DFT results

cubic NiS$_{2}$
functional: revPBE+D3
remark: D3 may have made this false
shear modulus (isotropic average): 60.4 GPa
polycrystalline elastic modulus E: 154 GPa
Poisson's ratio of a randomly oriented polycrystal: 0.271
C11: 190 GPa
C12: 73.3 GPa
C13: 73.3 GPa

rock salt CsF
functional: r2SCAN0
C33: 52.8 GPa
C44: 7.4 GPa
C66: 7.4 GPa
experimental value: C44 = 7.75 GPa (300 K)

KCu$_{4}$AsS$_{4}$ (space group No. 4)
functional: PBE0
theoretical direct gap E$_{g}$^dir: 3.20 eV

PbB4O7 (space group Pmn21)
functional: B3LYP
theoretical direct gap E$_{g}$^dir: 6.63 eV

Li$_{2}$Mo$_{2}$O$_{5}$(SeO$_{3}$)$_{2}$ (space group No. 31)
functional: r2SCAN0
theoretical energy band gap: 4.76 eV

Eu$_{2}$O$_{2}$(SO$_{4}$) (space group No. 15)
functional: r2SCAN+D4
atomic volume: 12.3 A^3/atom
experimental value: volume = 12.36 Å³/atom (diffraction)

Rh-V-Sn compound Rh$_{2}$VSn (space group No. 139)
functional: r2SCAN+rVV10
atomic volume: 15.1 A^3/atom
experimental value: volume = 15.04 Å³/atom (diffraction)

EuMnO3 (space group Pnma)
functional: revPBE+D3
magnetic moment: 0.61 μB/atom

double perovskite Sr$_{2}$YTaO$_{6}$
functional: hybrid DFT (HSE06)
remark: of the electrons alone, at long wavelengths
refractive index: 1.96
optical anisotropy Δn: 0.00898

manganese boride MnB$_{4}$ (space group No. 14)
functional: rev-vdW-DF2
magnetic moment: 0.00 μB/atom

potassium yttrium fluoride K$_{3}$YF$_{6}$ (space group No. 14)
functional: hybrid DFT (HSE06)
remark: without LO-TO splitting
top zone-centre optical mode: 460 1/cm

aluminum chloride (AlCl3) (space group C2/m, no. 12)
functional: HSEsol
a-axis length: 5.912 angstrom
lattice constant b: 10.239 angstrom
lattice parameter c: 6.592 angstrom
beta: 106.73 degrees
experimental value: a = 5.914, b = 10.234, c = 6.148 Å (diffraction structure refinement, on the paper's own axes)

LuIr2 (space group Fd-3m)
functional: r2SCAN+rVV10
a-axis length: 7.437 angstrom
experimental value: a = 7.46 Å (diffraction)

osmium telluride OsTe$_{2}$ (space group No. 205)
functional: r2SCAN+D4
a-axis length: 6.421 angstrom
experimental value: a = 6.382 Å (pyrite type)

indium fluoride InF$_{3}$ (space group No. 167), on the r2SCAN structure
functional: diffusion Monte Carlo
cohesive energy: 4.11 eV per atom
experimental value: cohesive energy = 4.31 eV per atom (heats of formation)

rubidium antimonide RbSb (space group No. 19)
functional: r2SCAN+D4
formation energy: -0.54 eV per atom
experimental value: formation enthalpy = -100 kJ/mol (298.15 K, National Bureau of Standards selected value)

samarium bismuth tungsten oxide SmBiW$_{2}$O$_{9}$ (space group No. 62), on the r2SCAN structure
functional: HISS
remark: 4f levels left out
theoretical direct gap E$_{g}$^dir: 5.16 eV

anosovite-type Ta$_{3}$N$_{5}$, on the r2SCAN structure
functional: evGW0
theoretical direct gap E$_{g}$^dir: 2.52 eV

holmium iron oxide HoFeO$_{3}$ (space group No. 62)
functional: RPBE
remark: 4f moments left out
Fe spin moment: 3.60 Bohr magnetons
experimental value: ordered moment = 4.6 μB (for Fe, 43 K)

MgTe$_{2}$O$_{5}$ (space group No. 60)
functional: PBE0
atomic volume: 14.6 A^3/atom
experimental value: volume = 14.44 Å³/atom (295 K, diffraction)

Ce-Pd-Bi compound Ce$_{3}$Pd$_{3}$Bi$_{4}$ (space group No. 220)
functional: RPBE
atomic volume: 26.2 A^3/atom

hcp Y (space group P63/mmc)
functional: vdW-DF3-opt2
longitudinal sound velocity: 3.96 km s⁻¹
transverse sound velocity: 2.21 km s⁻¹
θ$_{D}$: 230 K
experimental value: longitudinal speed of sound = 4.3 km/s, transverse speed of sound = 2.4 km/s, Debye temperature = 256 K (calorimetric)

Laves phase CsBi$_{2}$
functional: DFT-PBE
longitudinal sound velocity: 2.28 km s⁻¹
transverse sound velocity: 1.15 km s⁻¹
θ$_{D}$: 112 K
experimental value: Debye temperature = 123 K (single crystal, calorimetric, low-temperature specific heat)

L10 MnPt
functional: RPBE
remark: in its own antiferromagnetic order
magnetic moment: 0.00 μB/atom

potassium lead chloride KPb$_{2}$Cl$_{5}$ (space group No. 14)
functional: revPBE, Reuss's bound, as under hydrostatic pressure
K$_{0}$: 6 GPa

smithsonite (ZnCO$_{3}$) (space group No. 167)
functional: PBE+D3
a-axis length: 4.694 angstrom
lattice parameter c: 15.060 angstrom
experimental value: a = 4.653, c = 15.025 Å (calcite type (smithsonite), 299 K, X-ray diffraction)

RbOs2O6 (space group Fd-3m)
functional: BEEF-vdW
formation energy: -1.20 eV per atom

manganese silicide Mn$_{15}$Si$_{26}$ (space group No. 122)
functional: vdW-DF-cx
magnetic moment: 0.00 μB/atom

K$_{2}$Si$_{2}$O$_{5}$ (space group No. 9)
functional: BLYP
remark: it relaxed far from the starting structure
theoretical energy band gap: 4.26 eV

zinc-blende InAs (space group F-43m)
functional: rVV10
formation energy: -0.20 eV per atom
experimental value: formation enthalpy = -57.8 kJ/mol

RbPSe$_{6}$ (space group No. 29)
functional: revTPSS
formation energy: -0.37 eV per atom

barium niobium oxide Ba$_{5}$Nb$_{4}$O$_{15}$ (space group No. 164)
functional: vdW-DF2
atomic volume: 15.4 A^3/atom
experimental value: volume = 14.28 Å³/atom (298 K, diffraction)